Computed values

compound, symmetry, system, theory, remark, result, expt.
TlGeI3, "R3m, #160", -, DFT-r2SCAN, -, ρ_calc 5.005 g/cc; ⟨dNN⟩ 2.891 angstrom; lattice parameter a 8.244 angstrom; lattice parameter c 11.12 angstrom; ⟨d⟩ from the Tl site to its 12 NNs 4.226 angstrom, -
IrV2NbO8, Cmmm, -, DFT-PBEsol, -, ρ_calc 6.878 g/cc; ⟨dNN⟩ 1.921 angstrom; lattice parameter a 6.575 angstrom; unit-cell edge length b 6.675 angstrom; lattice parameter c 5.666 angstrom; ⟨d⟩ from the Ir site to its 6 NNs 2.011 angstrom, -
ordered CuIn0.5Ga0.5Te2, "I-4, #82", -, DFT-PBEsol, -, ρ_calc 6.052 g/cc; ⟨dNN⟩ 2.592 angstrom; lattice parameter a 6.083 angstrom; lattice parameter c 12.19 angstrom; ⟨d⟩ from the Te site to its 4 NNs 2.640 angstrom, -
TiO (titanium(II) oxide), "P63/mmc, #194", -, DFT-PBEsol, -, ρ_calc 5.650 g/cc; ⟨dNN⟩ 2.123 angstrom; lattice parameter a 2.819 angstrom; lattice parameter c 5.457 angstrom; minimum nearest-neighbour distance for Ti 2.123 angstrom, "TiO (cubic NaCl type, Fm-3m): density 4.88 g/cm³"
ordered GeS0.8Se0.2, "Immm, #71", -, DFT-PBE, -, ρ_calc 4.598 g/cc; ⟨dNN⟩ 2.715 angstrom; lattice parameter a 3.873 angstrom; unit-cell edge length b 5.488 angstrom; lattice parameter c 19.38 angstrom; ⟨d⟩ from the Ge site to its 6 NNs 2.742 angstrom, -
In2Sn2Au, "C222, #21", -, DFT-r2SCAN, -, ρ_calc 8.803 g/cc; ⟨dNN⟩ 2.870 angstrom; lattice parameter a 6.582 angstrom; unit-cell edge length b 11.84 angstrom; lattice parameter c 6.427 angstrom; ⟨d⟩ from the In site to its 4 NNs 2.959 angstrom, -
rocksalt germanium carbide, "Fm-3m, #225", -, DFT-PBE, -, ρ_calc 6.652 g/cc; ⟨dNN⟩ 2.194 angstrom; lattice parameter a 4.388 angstrom; minimum nearest-neighbour distance for Ge 2.194 angstrom, -
GeAs2S2Te2, "Cm, #8", -, DFT-r2SCAN, -, ρ_calc 4.584 g/cc; ⟨dNN⟩ 2.407 angstrom; lattice parameter a 13.68 angstrom; unit-cell edge length b 5.562 angstrom; lattice parameter c 11.59 angstrom; angle β between the conventional lattice vectors a and c 117.1 °, -
HfSi3C2Ge2, "Pmm2, #25", -, DFT-PBEsol, -, ρ_calc 5.676 g/cc; ⟨dNN⟩ 2.047 angstrom; lattice parameter a 3.114 angstrom; unit-cell edge length b 3.467 angstrom; lattice parameter c 11.71 angstrom; ⟨d⟩ from the Hf site to its 2 NNs 2.147 angstrom, -
InB7N8, "Cmm2, #35", -, PBE+D3(BJ), -, ρ_calc 3.184 g/cc; ⟨dNN⟩ 1.492 angstrom; lattice parameter a 5.315 angstrom; unit-cell edge length b 12.98 angstrom; lattice parameter c 4.573 angstrom; ⟨d⟩ from the In site to its 3 NNs 1.869 angstrom, -
CuAu-ordered GaSb0.5As0.5, -, -, DFT-PBEsol, -, ρ_calc 5.451 g/cc; ⟨dNN⟩ 2.524 angstrom; lattice parameter a 4.167 angstrom; lattice parameter c 5.896 angstrom; ⟨d⟩ from the Sb site to its 4 NNs 2.613 angstrom, -
Ta2ScRbO6, "I-42m, #121", -, DFT-PBEsol, -, ρ_calc 7.984 g/cc; ⟨dNN⟩ 2.114 angstrom; lattice parameter a 5.529 angstrom; lattice parameter c 8.007 angstrom; ⟨d⟩ from the Ta site to its 6 NNs 2.031 angstrom, -
Ta3ZrSi4, "Pmm2, #25", -, DFT-PBE, -, ρ_calc 9.324 g/cc; ⟨dNN⟩ 2.660 angstrom; lattice parameter a 3.439 angstrom; unit-cell edge length b 7.897 angstrom; lattice parameter c 4.894 angstrom; average Ta-site bond length (first coordination sphere) 2.881 angstrom, -
ZrAl2Ba3O8, "Cm, #8", -, DFT-PBEsol, -, ρ_calc 6.134 g/cc; ⟨dNN⟩ 2.049 angstrom; lattice parameter a 13.81 angstrom; unit-cell edge length b 3.742 angstrom; lattice parameter c 7.476 angstrom; angle β between the conventional lattice vectors a and c 106.3 °, -
ZnGa2S4 (zinc gallium sulfide), "P-42m, #111", -, PBE+D3(BJ), -, ρ_calc 3.882 g/cc; ⟨dNN⟩ 2.303 angstrom; lattice parameter a 5.170 angstrom; lattice parameter c 5.331 angstrom; minimum nearest-neighbour distance for Ga 2.298 angstrom, ZnGa2S4 (defect chalcopyrite (uncertain)): density 3.8 g/cm³
cubic cesium lead trichloride, "Pm-3m, #221", -, DFT-PBEsol, -, ρ_calc 4.181 g/cc; ⟨dNN⟩ 3.042 angstrom; lattice parameter a 5.618 angstrom; ⟨d⟩ from the Cl site to its 2 NNs 2.809 angstrom, "density 4.168 g/cm³ (cubic perovskite, 323 K, X-ray density), a = 5.605 Å (cubic)"
ZnSc2PbO6, P-6m2, -, DFT-PBE, -, ρ_calc 5.875 g/cc; ⟨dNN⟩ 2.068 angstrom; lattice parameter a 3.619 angstrom; lattice parameter c 11.43 angstrom; ⟨d⟩ from the Sc site to its 7 NNs 2.294 angstrom, -
MnAl, "P4/mmm, #123", -, DFT-PBEsol, not the ground state, ρ_calc 5.476 g/cc; ⟨dNN⟩ 2.538 angstrom; lattice parameter a 2.787 angstrom; lattice parameter c 3.198 angstrom; ⟨d⟩ from the Al site to its 12 NNs 2.621 angstrom, "a = 2.77, c = 3.54 Å (τ, tetragonally distorted CsCl type); MnAl (τ (L1_0), P4/mmm): density 5.2 g/cm³"
Cd2As3I, "C2/c, #15", -, DFT-PBE, -, ρ_calc 5.678 g/cc; ⟨dNN⟩ 2.636 angstrom; lattice parameter a 8.602 angstrom; unit-cell edge length b 9.776 angstrom; lattice parameter c 8.155 angstrom; angle β between the conventional lattice vectors a and c 100.5 °, "a = 8.436, b = 9.594, c = 7.952 Å (diffraction structure refinement, on the paper's own axes)"
AlPNAs, "P-6m2, #187", -, PBE+D3(BJ), -, ρ_calc 3.763 g/cc; ⟨dNN⟩ 2.164 angstrom; lattice parameter a 3.748 angstrom; lattice parameter c 5.328 angstrom; ⟨d⟩ from the P site to its 3 NNs 2.164 angstrom, -
Sn2NiAu, "R3, #146", -, DFT-PBE, -, ρ_calc 9.989 g/cc; ⟨dNN⟩ 2.651 angstrom; lattice parameter a 7.266 angstrom; lattice parameter c 16.14 angstrom; ⟨d⟩ from the Ni site to its 8 NNs 2.701 angstrom, -
ordered BaZr0.5Ti0.5O3, "Fm-3m, #225", +1.5% isotropic strain within the (001) plane, DFT-PBE, -, ρ_calc 5.925 g/cc; ⟨dNN⟩ 2.204 angstrom; shortest O nearest-neighbour distance 1.977 angstrom; longest O–neighbour distance in the first coordination sphere 2.145 angstrom; strain perpendicular to the (001) plane -0.913 %, -
InB2N3, "Cmcm, #63", -, rev-vdW-DF2, -, ρ_calc 4.368 g/cc; ⟨dNN⟩ 1.543 angstrom; lattice parameter a 2.714 angstrom; unit-cell edge length b 15.54 angstrom; lattice parameter c 6.433 angstrom; ⟨d⟩ from the In site to its 3 NNs 2.025 angstrom, -
ordered Ta0.5Nb0.5C, "Imm2, #44", -, DFT-PBEsol, -, ρ_calc 10.93 g/cc; ⟨dNN⟩ 2.254 angstrom; lattice parameter a 3.023 angstrom; unit-cell edge length b 5.715 angstrom; lattice parameter c 5.239 angstrom; ⟨d⟩ from the Nb site to its 6 NNs 2.256 angstrom, -